Computed values

We ran LDA on the neutral molybdenum vacancy (V_{Mo}) in WMoSeTe3 (P3m1) (24 atoms per supercell, pure elements as reference) (remark: doubtful: it includes the strain energy of another functional's geometry) and found that its energy of formation is 3.88 eV.

When a two-dimensional (2D) nanosheet of VS2 (P-3m1) (1L) is calculated with LDA, the E_vac − E_F is 5.65 eV.

When Hf substituting for Zr in ZrMoS3Te (P3m1) (1 in 4) is calculated with PBE+D3(BJ), the a is 3.321 Å, the lattice parameter c is 12.82 Å, the ⟨d⟩ from the doped site to its 3 NNs is 2.444 Å and the lattice volume change on a per-atom basis is 0.011 %.

When GeCrTe3 (R-3) is calculated with PBEsol (remark: doubtful: it includes the strain energy of another functional's geometry), the E_f is -0.10 eV atom⁻¹.

When the (10-10) facet of wurtzite GaAs (P6_3mc) (t_film = 13.8 Å) is calculated with PBE, the E_vac − E_CBM is 3.92 eV. Measurements on GaAs (F-43m) find an electron affinity of 4.07 eV (p-type).

When the (001) facet of galena (PbS) (t_film = 9.0 Å) is calculated with revTPSS, the ionisation energy is 4.48 eV. Experimentally, PbS (Fm-3m) has an ionisation energy of 5 eV (photoemission threshold).

We ran SevenNet-0 (machine-learned potential) on Ca2PbF6 (P-3m1) and found that its elastic stiffness constant C44 is 37.81 GPa.

We ran LDA on the (100) facet of C38-type MnAlGe (t_film = 3.8 Å) and found that its density of states within about 0.2 eV of the Fermi energy is 0.865 states/eV per atom, its spin polarisation near the Fermi level is -52.27 % and its highest spin moment of any atom is 3.348 μB.

We ran WC on KNaPdH4 (I-4m2) (remark: doubtful: it includes the strain energy of another functional's geometry) and found that its excess enthalpy over a mechanical mixture of I4/mmm Na2PdH4 and I4/mmm K2PdH4 is 24.74 meV atom⁻¹.

When substitutional gallium on the tin site (Ga_{Sn}) (site 2 of 3) in HfSn3O8 (Pmmm) (1-in-6 replacement) is calculated with r2SCAN+rVV10, the total spin moment m_s of the cell is 0.926 μB and the highest spin moment of any atom is 0.129 μB.

We ran LDA on substitutional silicon on the gallium site (Si_{Ga}) (site 2 of 3) in In2Ga3PAs4 (Cm) (1-in-9 replacement) and found that its calculated energy gap between occupied and unoccupied states is 0.000 eV.

We ran PW91 on a two-dimensional (2D) nanosheet of BAs (P3m1) (1L) (remark: doubtful) and found that its directionally averaged hole effective mass (harmonic mean) is 0.154 mₑ.

We ran PBEsol on the (111) facet of Nb (t_film = 6.7 Å) and found that its E_vac − E_F is 3.71 eV. Experiment gives it a work function of 4.36 eV (bcc, single crystal, (111) face).

When the neutral selenium vacancy (V_{Se}) in Cd2SSe (P3m1) (periodic cell with 36 atoms) is calculated with PBE, the mean radial shift ⟨Δr⟩ of the defect's first neighbours (negative if inward) is -0.265 Å and the greatest distance moved by any host atom is 0.662 Å.

When Ta3B4 (Immm) is calculated with PBEsol, the a is 3.126 Å, the lattice parameter b is 3.272 Å and the lattice parameter c is 13.98 Å. As measured, Ta3B4 (Immm) has a = 3.133 Å (on the paper's own axes).

When the (11-20) facet of Hg2AsI (R3m) (t_film = 4.5 Å) is calculated with PBEsol, the ionisation energy is 5.64 eV.

When Zn3Cd5S4Se2Te2 (Cm) is calculated with PET-MAD-S 1.6 (machine-learned potential), the volume is 26.1 A^3/atom.

When the neutral lanthanum vacancy (V_{La}) in t-LaNbO4 (periodic cell with 24 atoms) is calculated with SCAN, the total spin moment m_s of the cell is 3 μB and the highest spin moment of any atom is 0.491 μB.

When V2SnMoO8 (Immm) is calculated with WC, the density of states within about 0.4 eV of the Fermi energy is 0.474 states/eV per atom, the spin polarisation near the Fermi level is 80.62 % and the highest spin moment of any atom is 1.277 μB.

When the (11-20) facet of Cd2HgS2Se (P3m1) (t_film = 6.4 Å) is calculated with PBE, the ionisation energy is 5.72 eV.

When Ga10AlInP10As2 (P1) is calculated with SevenNet-l3i5+D3(BJ) (machine-learned potential), the modulus of rigidity (Hill average) is 25.80 GPa, the VRH-averaged elastic modulus E is 68.82 GPa, the frequency of the highest optical mode at Γ in the computed cell is 434.4 1/cm and the excess enthalpy over a mechanical mixture of Cm Ga5AlP5As and Cm Ga5InP5As is -1.851 meV atom⁻¹.

We ran PBEsol on MnFeTe2 (P-3m1) and found that its volume is 18.7 A^3/atom.

We ran SevenNet-l3i5 (machine-learned potential) on BaSr3Sn4O12 (Pmm2) and found that its volume is 14.0 A^3/atom.

When substitutional bismuth on the molybdenum site (Bi_{Mo}) in TaMoSe4 (P-6m2) (1-in-4 replacement) is calculated with optB88-vdW (remark: doubtful), the density of states within about 0.4 eV of the Fermi energy is 0.573 states/eV per atom.

When KNaTaNbO6 (F-43m) is calculated with PBE (remark: doubtful: the cell and its end members may not have kept one structure), the excess enthalpy over a mechanical mixture of Fm-3m K2TaNbO6 and Fm-3m Na2TaNbO6 is 2.417 meV atom⁻¹.

We ran PBE on a (0001)-cut slab of ScHf3 (thickness of about 10 Å, with substitution of the outermost Hf by Cd) and found that its density of states within about 0.2 eV of the Fermi energy is 0.982 states/eV per atom.

When CoCu (P-3m1) is calculated with SevenNet-l3i5 (machine-learned potential), the B_0 is 201 GPa.

We ran LDA on a two-dimensional (2D) nanosheet of BN (Fmm2) (4-layer-thick film) and found that its energy of cleavage is 0.15 J/m².

When the (001) facet of Ni3GeSi2 (Pmmn) (t_film = 9.5 Å) is calculated with MACE-MPA-0 (machine-learned potential), the surface formation energy is 1.64 J/m².

We ran PBEsol on the (010) facet of PtNiCu2 (C2/m) (t_film = 5.3 Å) and found that its average nearest-neighbor distance is 2.453 Å, its extent of the slab's atomic coordinates along the surface normal is 3.845 Å and its closest atom–atom distance is 2.438 Å.

We ran HSE06 on the (10-10) surface of wurtzite InSb (P63mc) (8.0 Å film) and found that its ionisation energy is 4.96 eV. Measurements on InSb (F-43m) find an ionisation energy of 4.77 eV (photothreshold).

We ran r2SCAN+SOC on substitutional titanium on the hafnium site (Ti_{Hf}) in Cu3Au-type HfRh3 (1-in-8 replacement) and found that its density of states within about 0.4 eV of the Fermi energy is 0.850 states/eV per atom.